[DFT (PBEsol)] Ba2In2O5 (space group I4/mmm): V/N = 16.8 Å³/atom [experiment: Ba2In2O5 (Ima2): volume 16.97 Å³/atom (diffraction)]